{"compound": "monoclinic Hf5N6Sc", "space_group": "#12", "method": "GGA-PBEsol", "volume [Å³/atom]": 11.3}
{"compound": "L12 Ir3V", "method": "r²SCAN", "volume [Å³/atom]": 13.8, "experiment": "volume = 13.85 Å³/atom (diffraction)"}
{"compound": "Li2CdSiO4", "space_group": "Pnma", "method": "r²SCAN", "volume [Å³/atom]": 11.0, "experiment": "volume = 11.11 Å³/atom (diffraction)"}
{"compound": "hexagonal GeHoMg", "space_group": "#189", "method": "r²SCAN", "volume [Å³/atom]": 21.6}
{"compound": "monoclinic O4SeV", "space_group": "#14", "method": "HSE", "volume [Å³/atom]": 13.5}
{"compound": "U3Fe6Ge2", "space_group": "Im-3m", "method": "r²SCAN", "volume [Å³/atom]": 15.8}
{"compound": "Ca3Al2Si3O12", "space_group": "Ia-3d", "method": "r²SCAN", "volume [Å³/atom]": 10.4, "experiment": "volume = 10.39 Å³/atom (293 K, diffraction)"}
{"compound": "monoclinic Al16CoGa8In7O48", "space_group": "#5", "method": "r²SCAN", "volume [Å³/atom]": 11.5}